Relaxed structures from a DFT study of interstitial Ni in NbO2 (I41/a)

They can include metastable forms and reference structures, such as a clean host or a free molecule. Learned potentials proposed many of the starting structures, and made any amorphous part.

A periodic cell (Nb32NiO64, charge +2), relaxed in DD-RSH-CAM with forces of up to 0.12 eV/Å left:
97
Lattice="-6.8629 -6.8629 -2.9952 -6.8629 6.8629 -2.9952 0 0 -11.981" pbc="T T T"
O -11.995 0.155 -16.523
O -10.579 -1.733 -14.957
O -7.073 1.783 -15
O -10.123 1.741 -14.916
Nb -8.534 -1.701 -14.78
Nb -8.572 1.923 -13.658
Nb -5.138 4.978 -13.739
Nb -11.99 -1.605 -13.56
O -5.243 -3.632 -13.515
O -8.483 -3.319 -13.48
Nb -5.459 -1.509 -13.491
O -5.254 0.354 -13.512
O -8.598 3.807 -13.47
O -8.766 -0.112 -13.341
O -11.893 0.334 -13.322
O -5.141 3.04 -13.308
Nb -5.271 -5.172 -12.218
Nb -8.365 -1.781 -12.219
Nb -1.921 -1.693 -12.158
O -7.165 -5.21 -11.954
O -10.551 -1.836 -11.999
O -3.835 -1.689 -12.042
O -7.202 1.726 -11.977
O -3.251 1.693 -11.999
O -6.487 5.152 -12.045
Ni -10.327 0.067 -11.924
O -10.044 1.962 -11.938
O -6.465 -1.684 -11.805
Nb -8.454 5.187 -11.819
Nb -5.307 1.697 -11.736
O -5.168 -3.75 -10.678
Nb -1.696 1.566 -10.666
O -8.743 -0.251 -10.588
O -8.55 -3.109 -10.521
O -1.701 -0.349 -10.485
O -11.896 0.461 -10.495
O -8.509 3.66 -10.508
O -5.136 0.181 -10.428
O -5.189 3.236 -10.406
Nb -8.576 -4.989 -10.341
Nb -5.118 -1.825 -10.218
Nb -8.543 1.686 -10.25
Nb -4.962 1.703 -9.129
O -7.042 -5.096 -8.952
Nb -5.151 -4.629 -8.975
O -10.65 -1.74 -9.039
O -6.741 -1.694 -9.028
O -10.084 1.744 -8.964
O -3.061 1.687 -8.976
O -3.541 -1.706 -8.946
Nb -12.173 1.462 -8.912
O -7.052 1.691 -8.915
O -6.599 5.176 -8.881
Nb -8.684 -1.703 -8.813
Nb -5.154 -1.833 -7.673
Nb -8.592 1.868 -7.628
O -8.586 -0.182 -7.462
O -1.647 -0.18 -7.491
O -12.007 0.246 -7.486
O -5.155 0.27 -7.523
O -5.17 2.975 -7.471
O -8.625 3.797 -7.47
Nb -5.182 4.946 -7.496
O -8.556 -3.228 -7.447
O -5.191 -3.762 -7.239
Nb -8.478 -1.691 -6.146
Nb -1.691 -1.685 -6.142
O -7.187 -5.204 -5.997
O -10.417 -1.737 -5.993
O -6.488 -1.667 -5.965
O -3.735 -1.691 -5.984
Nb -5.341 1.47 -6.043
O -9.986 1.713 -6.021
O -7.232 1.695 -5.97
O -3.233 1.701 -6.025
O -6.62 5.113 -5.955
Nb -11.886 1.696 -5.812
Nb -8.512 5.159 -5.839
Nb -1.754 1.604 -4.68
O -5.178 3.028 -4.727
O -8.688 3.64 -4.563
O -5.133 -3.794 -4.534
O -8.549 -3.106 -4.487
Nb -5.038 -1.893 -4.53
O -8.58 -0.297 -4.474
O -1.762 -0.314 -4.475
O -5.139 0.386 -4.528
Nb -8.6 -5.004 -4.319
Nb -8.626 1.598 -4.325
Nb -5.167 4.958 -4.293
O -6.523 -1.674 -3.231
O -7.054 -5.195 -3.092
O -3.886 -1.69 -3.04
O -3.16 1.795 -3.024
Nb -5.025 2.035 -3.009
O -6.73 5.089 -3.024
O -1.804 -0.185 -1.575

A periodic cell (Nb32NiO64), relaxed in DD-RSH-CAM with forces of up to 0.16 eV/Å left:
97
Lattice="-6.8629 -6.8629 -2.9952 -6.8629 6.8629 -2.9952 0 0 -11.981" pbc="T T T"
O -11.981 0.187 -16.426
O -7.032 -5.134 -15.009
O -7.024 1.74 -14.953
O -10.608 -1.74 -14.947
O -10.064 1.702 -14.926
Nb -8.705 -1.747 -14.797
Nb -5.102 -1.573 -13.663
Nb -8.523 1.96 -13.644
Nb -5.129 4.998 -13.642
O -8.529 -0.202 -13.456
O -12.122 0.283 -13.51
O -5.125 0.321 -13.486
O -5.129 3.093 -13.467
O -8.529 3.83 -13.505
O -5.116 -3.619 -13.436
O -8.546 -3.263 -13.409
Nb -12.076 -1.63 -13.318
Ni -10.212 0.205 -12.539
Nb -1.833 -1.679 -12.17
Nb -5.29 -5.147 -12.147
Nb -8.344 -1.758 -12.111
O -7.189 -5.14 -11.976
O -10.501 -1.716 -11.994
O -6.474 -1.737 -11.987
O -3.728 -1.712 -11.977
O -7.177 1.708 -12.012
O -3.229 1.721 -12.021
O -6.526 5.127 -12.016
O -9.879 1.915 -11.941
Nb -11.945 1.712 -11.774
Nb -5.262 1.691 -11.815
Nb -8.43 5.171 -11.795
Nb -1.702 1.578 -10.664
O -5.133 -3.787 -10.51
O -8.576 -3.076 -10.5
O -8.518 -0.331 -10.47
O -1.695 -0.314 -10.472
O -5.144 0.16 -10.526
O -5.17 3.213 -10.518
O -8.508 3.639 -10.484
O -12.069 0.216 -10.394
Nb -8.589 -5.003 -10.317
Nb -5.113 -1.887 -10.304
Nb -8.538 1.597 -10.293
Nb -4.999 1.683 -9.159
O -7.084 -5.092 -9.013
O -10.596 -1.703 -8.989
O -6.65 -1.744 -9.018
O -3.59 -1.73 -9.028
O -10.071 1.693 -8.973
O -3.104 1.709 -8.983
O -7.027 1.722 -8.91
O -6.686 5.127 -8.89
Nb -8.692 -1.7 -8.796
Nb -5.117 -1.627 -7.657
Nb -8.569 1.878 -7.648
Nb -5.146 5.009 -7.629
O -1.687 -0.168 -7.517
O -11.987 0.327 -7.471
O -5.124 0.311 -7.471
O -5.131 3.109 -7.485
O -8.583 3.775 -7.469
O -8.561 -3.226 -7.436
O -8.563 -0.184 -7.446
O -5.096 -3.581 -7.337
Nb -11.983 -1.58 -7.304
Nb -1.845 -1.694 -6.156
Nb -5.297 -5.127 -6.109
Nb -8.415 -1.703 -6.147
O -7.207 -5.125 -5.972
O -6.515 -1.695 -5.96
O -3.732 -1.687 -5.953
O -9.944 1.725 -5.975
O -7.202 1.728 -5.995
O -3.246 1.749 -6.034
O -6.503 5.15 -5.992
O -10.464 -1.705 -5.943
Nb -11.851 1.711 -5.799
Nb -5.287 1.708 -5.838
Nb -8.414 5.16 -5.83
Nb -1.729 1.594 -4.666
O -5.124 -3.763 -4.465
O -8.568 -3.08 -4.487
O -1.698 -0.303 -4.481
O -5.144 0.201 -4.519
O -5.136 3.251 -4.549
O -8.554 3.641 -4.513
O -8.554 -0.329 -4.444
Nb -8.562 -4.997 -4.329
Nb -5.129 -1.85 -4.329
Nb -8.563 1.581 -4.318
Nb -4.989 1.729 -3.187
O -6.649 -1.738 -3.004
O -3.599 -1.711 -3.044
O -3.094 1.734 -2.98
O -6.647 5.162 -2.961
O -1.69 -0.17 -1.558

A periodic cell (Nb32NiO64), relaxed in DD-RSH-CAM with forces of up to 0.19 eV/Å left:
97
Lattice="-6.8629 -6.8629 -2.9952 -6.8629 6.8629 -2.9952 0 0 -11.981" pbc="T T T"
O -11.977 0.186 -16.413
O -10.606 -1.731 -14.933
O -10.067 1.713 -14.9
O -7.026 1.736 -14.932
Nb -8.7 -1.744 -14.816
Nb -5.091 -1.574 -13.671
Nb -8.535 1.922 -13.628
Nb -5.127 5.005 -13.639
O -8.508 -3.285 -13.455
O -8.514 -0.217 -13.479
O -5.108 0.32 -13.483
O -5.123 3.103 -13.459
O -8.528 3.803 -13.484
O -5.109 -3.624 -13.426
O -11.9 0.302 -13.405
Nb -12.057 -1.641 -13.308
Nb -8.318 -1.776 -12.163
Nb -1.826 -1.701 -12.171
Nb -5.259 -5.147 -12.124
Ni -10.24 0.023 -12.063
O -7.16 -5.173 -11.95
O -10.481 -1.894 -11.992
O -6.458 -1.724 -11.999
O -3.718 -1.717 -11.97
O -7.161 1.707 -12.008
O -3.203 1.719 -12.023
O -6.508 5.167 -11.982
O -9.902 1.901 -11.947
Nb -5.248 1.7 -11.823
Nb -8.43 5.174 -11.81
Nb -1.674 1.566 -10.681
O -8.663 -0.302 -10.58
O -5.154 -3.744 -10.498
O -8.538 -3.086 -10.497
O -1.684 -0.327 -10.479
O -5.129 0.178 -10.541
O -5.157 3.215 -10.518
O -8.502 3.642 -10.513
O -12.052 0.196 -10.443
Nb -8.59 -4.999 -10.319
Nb -5.112 -1.849 -10.305
Nb -8.518 1.647 -10.291
O -6.679 -1.661 -9.057
Nb -4.98 1.691 -9.145
O -7.111 -5.075 -8.964
O -10.614 -1.697 -9.005
O -3.592 -1.706 -9.012
O -10.055 1.728 -9.005
O -3.079 1.702 -8.997
O -7.019 1.695 -8.929
O -6.688 5.114 -8.926
Nb -8.702 -1.698 -8.816
Nb -5.128 -5.035 -8.744
Nb -5.147 -1.587 -7.666
Nb -8.562 1.874 -7.648
Nb -5.159 5.011 -7.627
O -8.602 -3.212 -7.482
O -8.588 -0.173 -7.457
O -1.675 -0.175 -7.505
O -11.995 0.324 -7.494
O -5.132 0.344 -7.466
O -5.161 3.088 -7.501
O -8.578 3.776 -7.479
O -5.18 -3.514 -7.338
Nb -11.987 -1.567 -7.309
Nb -8.428 -1.698 -6.177
Nb -1.857 -1.701 -6.159
Nb -5.272 -5.125 -6.147
O -3.262 1.76 -6.064
O -7.26 -5.131 -6.026
O -6.536 -1.668 -5.958
O -3.745 -1.691 -5.976
O -9.952 1.721 -5.986
O -7.207 1.72 -5.987
O -6.516 5.14 -5.995
O -10.468 -1.708 -5.94
Nb -11.856 1.71 -5.79
Nb -5.289 1.721 -5.829
Nb -8.424 5.146 -5.821
Nb -1.77 1.57 -4.642
O -5.128 -3.759 -4.477
O -8.557 -3.076 -4.495
O -8.57 -0.324 -4.464
O -1.719 -0.322 -4.508
O -5.138 0.205 -4.519
O -5.141 3.261 -4.54
O -8.559 3.622 -4.523
Nb -8.545 -4.99 -4.357
Nb -5.136 -1.857 -4.341
Nb -8.564 1.578 -4.312
Nb -5.007 1.733 -3.187
O -7.011 -5.144 -3.067
O -3.594 -1.714 -3.064
O -6.638 -1.725 -3.007
O -3.095 1.732 -2.972
O -6.646 5.149 -2.951
O -1.694 -0.185 -1.535

A periodic cell (Nb32NiO64, charge -2), relaxed in DD-RSH-CAM:
97
Lattice="-6.8629 -6.8629 -2.9952 -6.8629 6.8629 -2.9952 0 0 -11.981" pbc="T T T"
O -12.056 0.177 -16.448
O -7.048 -5.149 -15.048
O -10.623 -1.701 -14.994
O -7.063 1.749 -14.951
O -10.13 1.744 -14.935
Nb -8.721 -1.666 -14.805
Nb -5.182 -1.591 -13.681
Nb -8.591 1.875 -13.653
Nb -5.135 5.01 -13.65
O -5.224 -3.63 -13.474
O -8.544 -3.191 -13.465
O -12.027 0.329 -13.496
O -5.183 0.333 -13.503
O -5.173 3.094 -13.487
O -8.586 3.792 -13.456
O -8.554 -0.152 -13.435
Nb -12.01 -1.581 -13.294
Nb -5.295 -5.165 -12.159
Nb -1.782 -1.728 -12.162
O -3.829 -1.86 -12.064
Nb -8.451 -1.683 -12.136
O -7.207 -5.118 -11.972
O -6.533 -1.705 -11.965
O -9.97 1.708 -11.978
O -7.229 1.731 -11.985
O -3.26 1.782 -12.043
O -6.528 5.15 -11.99
O -10.477 -1.704 -11.937
Nb -11.877 1.691 -11.799
Nb -5.323 1.753 -11.844
Nb -8.427 5.148 -11.798
Ni -3.438 -0.191 -11.272
Nb -1.695 1.653 -10.654
O -5.188 -3.818 -10.461
O -8.555 -3.069 -10.485
O -8.56 -0.338 -10.453
O -1.612 -0.309 -10.499
O -5.229 0.199 -10.483
O -5.199 3.268 -10.54
O -8.55 3.638 -10.486
O -12.051 0.181 -10.428
Nb -8.583 -5.002 -10.323
Nb -5.192 -1.93 -10.308
Nb -8.592 1.595 -10.298
Nb -5.022 1.746 -9.161
O -7.055 -5.164 -9.021
O -10.639 -1.73 -8.998
O -6.689 -1.739 -8.997
O -3.632 -1.725 -9.018
O -7.044 1.761 -8.964
O -3.088 1.767 -8.979
O -6.679 5.167 -8.972
O -10.126 1.732 -8.939
Nb -8.735 -1.727 -8.817
Nb -5.156 -1.588 -7.669
Nb -8.579 1.845 -7.662
Nb -5.161 5.016 -7.664
O -5.198 -3.637 -7.47
O -8.536 -0.2 -7.49
O -1.702 -0.181 -7.525
O -12.029 0.312 -7.492
O -5.167 0.338 -7.539
O -5.169 3.094 -7.496
O -8.564 3.799 -7.529
O -8.545 -3.245 -7.441
Nb -11.992 -1.588 -7.318
Nb -5.277 -5.155 -6.152
Nb -8.44 -1.7 -6.157
Nb -1.875 -1.696 -6.155
O -7.212 -5.149 -5.982
O -10.466 -1.732 -5.953
O -6.52 -1.71 -5.996
O -3.787 -1.703 -6.008
O -9.985 1.698 -6.032
O -7.202 1.709 -6.013
O -3.257 1.717 -6.043
O -6.523 5.144 -5.996
Nb -8.432 5.14 -5.861
Nb -11.879 1.707 -5.819
Nb -5.292 1.712 -5.844
Nb -1.721 1.601 -4.686
O -8.61 3.587 -4.629
O -5.162 -3.772 -4.495
O -8.571 -3.075 -4.48
O -8.593 -0.299 -4.518
O -1.715 -0.323 -4.502
O -5.175 0.193 -4.533
O -5.168 3.234 -4.544
Nb -8.563 -4.99 -4.362
Nb -5.16 -1.863 -4.348
Nb -8.595 1.628 -4.319
Nb -5.015 1.708 -3.186
O -6.696 -1.704 -3.071
O -3.648 -1.702 -3.023
O -3.112 1.727 -2.997
O -6.639 5.09 -2.992
O -1.705 -0.214 -1.541

A periodic cell (Nb32NiO64, charge -2, net moment 2 μB), relaxed in DD-RSH-CAM with forces of up to 0.19 eV/Å left:
97
Lattice="-6.8629 -6.8629 -2.9952 -6.8629 6.8629 -2.9952 0 0 -11.981" pbc="T T T"
O -12.026 0.177 -16.439
Nb -8.606 5.063 -15.213
O -10.64 -1.692 -14.964
O -10.134 1.719 -14.939
O -7.052 1.711 -14.946
Nb -8.738 -1.639 -14.823
Nb -8.491 -5.161 -13.658
Nb -5.182 -1.586 -13.663
Nb -8.597 1.866 -13.674
Nb -5.131 5.023 -13.66
O -8.524 -3.152 -13.506
O -12.039 0.322 -13.492
O -5.162 0.344 -13.454
O -5.15 3.097 -13.484
O -8.566 3.759 -13.465
O -5.18 -3.61 -13.444
O -8.566 -0.139 -13.407
Nb -12.041 -1.574 -13.29
Nb -5.291 -5.148 -12.153
Nb -8.458 -1.678 -12.149
O -7.196 -5.137 -11.962
O -3.803 -1.828 -12.01
O -10.504 -1.72 -11.95
O -6.555 -1.728 -11.966
O -9.982 1.717 -11.988
O -7.252 1.76 -11.972
O -6.536 5.16 -12.006
Nb -5.371 1.781 -11.854
O -3.255 1.805 -11.945
Nb -11.875 1.674 -11.804
Nb -8.451 5.154 -11.834
Ni -3.468 -0.043 -11.23
O -1.624 -0.368 -10.596
O -8.6 -3.104 -10.526
O -8.603 -0.315 -10.478
O -5.294 0.217 -10.502
O -5.229 3.286 -10.537
O -8.596 3.637 -10.52
O -5.191 -3.842 -10.444
O -12.024 0.169 -10.43
Nb -8.588 -4.998 -10.317
Nb -5.201 -1.921 -10.291
Nb -8.616 1.586 -10.297
Nb -5.015 1.752 -9.155
O -3.607 -1.714 -9.059
O -7.074 -5.164 -9.012
O -10.63 -1.753 -9.026
O -6.747 -1.768 -9.017
O -7.086 1.759 -8.981
O -3.114 1.753 -9.027
O -10.12 1.729 -8.944
O -6.7 5.16 -8.925
Nb -8.69 -1.73 -8.791
Nb -5.145 -1.602 -7.693
O -1.725 -0.17 -7.56
O -5.17 0.373 -7.572
Nb -8.598 1.87 -7.646
Nb -5.162 5.002 -7.637
O -5.175 -3.66 -7.501
O -8.584 -0.199 -7.461
O -11.982 0.316 -7.5
O -5.167 3.08 -7.502
O -8.594 3.782 -7.501
O -8.588 -3.263 -7.408
Nb -11.945 -1.574 -7.348
Nb -5.306 -5.154 -6.158
Nb -1.864 -1.692 -6.185
Nb -8.419 -1.715 -6.14
O -7.204 -5.144 -5.982
O -6.513 -1.71 -5.992
O -3.757 -1.691 -6.006
O -9.972 1.702 -6.021
O -7.201 1.686 -6.022
O -3.256 1.707 -6.047
O -6.476 5.14 -5.964
O -10.457 -1.749 -5.938
Nb -11.896 1.714 -5.807
Nb -5.306 1.694 -5.85
Nb -8.445 5.156 -5.823
Nb -1.742 1.591 -4.679
O -5.141 0.178 -4.554
O -8.558 3.54 -4.639
O -5.123 -3.752 -4.524
O -8.574 -3.057 -4.451
O -8.582 -0.323 -4.525
O -1.728 -0.302 -4.479
O -5.123 3.212 -4.547
Nb -8.56 -5.012 -4.32
Nb -5.149 -1.862 -4.323
Nb -8.599 1.62 -4.327
Nb -5.016 1.702 -3.196
O -6.969 -5.113 -3.112
O -6.689 -1.679 -3.052
O -3.654 -1.701 -2.98
O -3.125 1.713 -2.977
O -6.597 5.047 -3.046
O -1.702 -0.186 -1.489

A periodic cell (Nb32NiO64, charge +1, net moment 1 μB), relaxed in DD-RSH-CAM with forces of up to 0.13 eV/Å left:
97
Lattice="-6.8629 -6.8629 -2.9952 -6.8629 6.8629 -2.9952 0 0 -11.981" pbc="T T T"
O -11.961 0.183 -16.421
O -7.019 -5.141 -15.032
O -10.619 -1.764 -14.926
O -10.063 1.721 -14.912
O -7.031 1.694 -14.922
Nb -8.713 -1.742 -14.799
Nb -5.072 -1.575 -13.671
Nb -8.535 1.945 -13.642
Nb -5.125 5.006 -13.642
O -5.097 0.321 -13.487
O -5.135 3.097 -13.465
O -8.534 3.809 -13.494
O -5.111 -3.629 -13.435
O -8.529 -3.295 -13.416
O -8.71 -0.233 -13.366
O -11.864 0.303 -13.319
Nb -1.822 -1.682 -12.183
Nb -5.257 -5.144 -12.144
Nb -8.273 -1.822 -12.12
O -7.15 -5.175 -11.953
O -10.505 -1.871 -11.985
O -6.436 -1.713 -12.01
O -3.706 -1.717 -11.973
Ni -10.233 0.027 -11.969
O -7.176 1.696 -12.014
O -3.215 1.729 -12.02
O -9.945 1.911 -11.965
O -6.497 5.168 -11.984
Nb -5.264 1.701 -11.846
Nb -8.43 5.181 -11.809
Nb -1.683 1.57 -10.681
O -8.691 -0.292 -10.603
O -5.128 0.163 -10.584
O -11.837 0.304 -10.594
O -5.138 -3.723 -10.546
O -8.534 -3.043 -10.481
O -1.695 -0.323 -10.462
O -5.175 3.2 -10.486
O -8.483 3.634 -10.537
Nb -8.619 -5.03 -10.327
Nb -5.102 -1.818 -10.287
Nb -8.528 1.69 -10.28
Nb -5.213 5.199 -10.325
Nb -4.993 1.648 -9.174
O -7.049 -5.055 -9.06
O -10.641 -1.698 -9.014
O -3.587 -1.714 -8.988
O -6.683 -1.644 -9.048
O -10.067 1.732 -8.971
O -3.109 1.697 -8.99
O -7.027 1.674 -8.922
O -6.69 5.122 -8.91
Nb -5.189 -4.926 -8.819
Nb -8.715 -1.684 -8.824
Nb -5.152 -1.581 -7.658
Nb -8.562 1.869 -7.638
Nb -5.18 4.92 -7.612
O -8.565 -3.197 -7.491
O -1.656 -0.206 -7.471
O -11.991 0.329 -7.495
O -5.134 0.318 -7.468
O -5.166 3.066 -7.539
O -8.563 3.777 -7.46
O -8.589 -0.171 -7.442
O -5.158 -3.555 -7.301
Nb -11.99 -1.583 -7.31
Nb -8.43 -1.694 -6.166
Nb -5.285 -5.141 -6.11
Nb -1.869 -1.719 -6.146
O -3.286 1.751 -6.06
O -7.181 -5.165 -6.005
O -6.532 -1.679 -5.96
O -3.76 -1.704 -5.97
O -9.947 1.728 -5.978
O -7.2 1.716 -5.991
O -6.494 5.207 -6.027
O -10.471 -1.714 -5.945
Nb -11.849 1.703 -5.801
Nb -5.28 1.694 -5.811
Nb -8.429 5.166 -5.842
Nb -1.748 1.603 -4.686
O -5.132 -3.784 -4.499
O -8.558 -3.08 -4.498
O -1.7 -0.322 -4.54
O -5.148 0.189 -4.507
O -5.17 3.257 -4.543
O -8.527 3.639 -4.528
O -8.567 -0.333 -4.43
Nb -8.555 -4.995 -4.336
Nb -5.146 -1.861 -4.335
Nb -8.558 1.584 -4.316
Nb -4.991 1.728 -3.177
O -3.59 -1.716 -3.078
O -6.644 -1.724 -2.976
O -3.094 1.735 -3
O -6.646 5.165 -2.946
O -1.694 -0.164 -1.567

A periodic cell (Nb32NiO64, charge +6, net moment 4 μB), relaxed in HSE06 with forces of up to 0.19 eV/Å left:
97
Lattice="-6.8629 -6.8629 -2.9952 -6.8629 6.8629 -2.9952 0 0 -11.981" pbc="T T T"
O -11.983 0.193 -16.48
Nb -8.583 5.126 -15.164
O -10.584 -1.684 -15.021
O -7.069 1.735 -14.926
O -10.089 1.762 -14.923
Nb -8.706 -1.705 -14.81
O -6.689 5.127 -14.812
Nb -8.506 -5.214 -13.662
Nb -5.15 -1.556 -13.644
Nb -8.589 1.774 -13.637
Nb -5.1 4.994 -13.614
O -11.975 0.321 -13.536
O -5.18 -3.595 -13.389
O -8.475 -3.241 -13.444
O -8.552 -0.188 -13.395
O -5.143 0.327 -13.426
O -5.153 3.098 -13.447
O -8.592 3.77 -13.369
Nb -11.967 -1.582 -13.284
Nb -5.283 -5.188 -12.156
Nb -8.54 -1.728 -12.133
O -3.729 -1.773 -11.96
O -10.048 1.735 -12.044
O -3.158 1.709 -11.979
Nb -8.369 5.204 -12.011
O -6.525 5.193 -11.98
O -7.211 -5.222 -11.948
O -10.46 -1.769 -11.879
O -6.519 -1.592 -11.79
Nb -11.989 1.632 -11.792
O -7.264 1.594 -11.768
Nb -5.168 1.768 -11.778
O -5.126 3.344 -10.595
O -5.196 -3.83 -10.465
Nb -4.948 -2.001 -10.502
O -1.754 -0.35 -10.454
Nb -8.8 1.825 -10.501
O -8.644 3.882 -10.508
Nb -8.58 -5.002 -10.392
O -8.53 -3.116 -10.442
O -8.736 -0.391 -10.422
O -4.986 0.21 -10.431
Ni -6.865 -0.047 -10.307
O -11.923 0.167 -10.348
O -7.098 -5.284 -9.068
Nb -4.976 1.827 -9.144
O -3.842 -1.777 -8.974
O -6.447 -1.618 -9.026
O -7.248 1.634 -8.996
O -3.039 1.77 -9.046
O -6.685 5.184 -9.018
O -10.682 -1.806 -8.901
O -9.905 1.77 -8.932
Nb -8.846 -1.758 -8.835
Nb -5.19 5.022 -7.652
O -8.571 3.777 -7.569
O -5.163 -3.673 -7.51
Nb -5.197 -1.508 -7.456
O -1.776 -0.415 -7.504
O -8.548 -0.233 -7.546
O -11.985 0.326 -7.485
O -5.15 0.364 -7.546
O -8.472 -3.256 -7.442
Nb -8.493 1.758 -7.433
O -5.182 3.109 -7.436
Nb -12.1 -1.559 -7.328
Nb -5.318 -5.14 -6.12
Nb -8.54 -1.721 -6.131
O -6.52 -1.704 -6.058
O -9.917 1.713 -6.053
O -3.244 1.66 -6.099
O -7.2 -5.192 -6.032
O -10.516 -1.748 -6.032
O -3.813 -1.69 -6.032
O -7.201 1.705 -6.014
O -6.564 5.166 -6.033
Nb -1.834 -1.688 -5.933
Nb -5.178 1.738 -5.794
Nb -11.911 1.753 -5.812
Nb -8.453 5.146 -5.793
Nb -1.74 1.678 -4.684
O -5.119 -3.75 -4.536
O -8.579 -3.08 -4.519
O -8.586 -0.331 -4.535
O -1.753 -0.337 -4.546
O -5.192 0.19 -4.535
O -5.224 3.231 -4.485
O -8.583 3.608 -4.534
Nb -8.559 -4.995 -4.359
Nb -5.157 -1.846 -4.293
Nb -8.583 1.563 -4.29
O -7.003 -5.158 -3.107
Nb -4.999 1.696 -3.132
O -6.674 -1.707 -3.029
O -3.633 -1.719 -3.036
O -3.089 1.722 -3.002
O -1.736 -0.204 -1.507

A periodic cell (Nb32NiO64, charge +2), relaxed in HSE06 with forces of up to 0.20 eV/Å left:
97
Lattice="-6.8629 -6.8629 -2.9952 -6.8629 6.8629 -2.9952 0 0 -11.981" pbc="T T T"
O -11.992 0.15 -16.523
O -10.578 -1.732 -14.953
O -7.07 1.784 -14.999
O -10.13 1.743 -14.918
Nb -8.528 -1.698 -14.78
Nb -8.574 1.927 -13.659
Nb -5.133 4.971 -13.734
O -5.248 -3.626 -13.516
O -8.48 -3.318 -13.48
Nb -11.982 -1.599 -13.544
Nb -5.47 -1.506 -13.485
O -5.254 0.36 -13.515
O -8.598 3.813 -13.469
O -8.773 -0.105 -13.344
O -11.894 0.348 -13.322
O -5.143 3.04 -13.298
Nb -5.277 -5.174 -12.22
Nb -8.362 -1.771 -12.217
Nb -1.922 -1.691 -12.158
O -7.172 -5.211 -11.951
O -10.538 -1.848 -12
O -3.842 -1.688 -12.045
O -7.212 1.718 -11.98
O -3.258 1.693 -11.996
O -6.478 5.154 -12.04
Ni -10.325 0.06 -11.931
O -10.034 1.963 -11.936
O -6.465 -1.679 -11.793
Nb -8.444 5.19 -11.816
Nb -5.313 1.693 -11.732
O -5.17 -3.754 -10.682
Nb -1.697 1.568 -10.669
O -8.749 -0.266 -10.589
O -8.55 -3.099 -10.519
O -1.698 -0.35 -10.485
O -11.895 0.449 -10.503
O -8.503 3.656 -10.504
O -5.132 0.174 -10.426
O -5.199 3.238 -10.407
Nb -8.578 -4.981 -10.338
Nb -8.552 1.677 -10.253
Nb -5.11 -1.834 -10.217
Nb -4.961 1.702 -9.13
O -7.04 -5.101 -8.951
Nb -5.145 -4.641 -8.973
O -10.657 -1.738 -9.038
O -6.742 -1.692 -9.025
O -10.096 1.743 -8.965
O -3.057 1.688 -8.976
O -3.532 -1.706 -8.941
Nb -12.178 1.448 -8.911
O -7.05 1.684 -8.924
O -6.6 5.187 -8.887
Nb -8.685 -1.702 -8.815
Nb -5.15 -1.842 -7.673
Nb -8.592 1.873 -7.634
O -8.585 -0.175 -7.468
O -1.645 -0.173 -7.487
O -12.005 0.237 -7.475
O -5.154 0.259 -7.534
O -5.175 2.977 -7.469
O -8.629 3.804 -7.473
Nb -5.172 4.951 -7.512
O -8.553 -3.232 -7.449
O -5.193 -3.77 -7.229
Nb -8.474 -1.688 -6.149
Nb -1.689 -1.682 -6.144
O -7.195 -5.205 -5.997
O -10.412 -1.735 -5.997
O -6.479 -1.659 -5.964
O -3.734 -1.687 -5.99
Nb -5.344 1.456 -6.048
O -9.981 1.712 -6.025
O -7.239 1.699 -5.972
O -3.242 1.702 -6.027
O -6.612 5.122 -5.962
Nb -11.884 1.696 -5.813
Nb -8.513 5.163 -5.837
Nb -1.759 1.603 -4.681
O -5.181 3.024 -4.738
O -8.691 3.637 -4.562
O -5.134 -3.799 -4.535
O -8.545 -3.096 -4.488
Nb -5.029 -1.897 -4.527
O -8.579 -0.301 -4.477
O -1.767 -0.318 -4.476
O -5.137 0.388 -4.515
Nb -8.605 -4.997 -4.32
Nb -8.627 1.598 -4.323
Nb -5.169 4.95 -4.293
O -6.525 -1.674 -3.237
O -7.05 -5.198 -3.094
O -3.88 -1.688 -3.028
O -3.156 1.798 -3.023
Nb -5.026 2.044 -3.011
O -6.735 5.089 -3.023
O -1.808 -0.177 -1.572
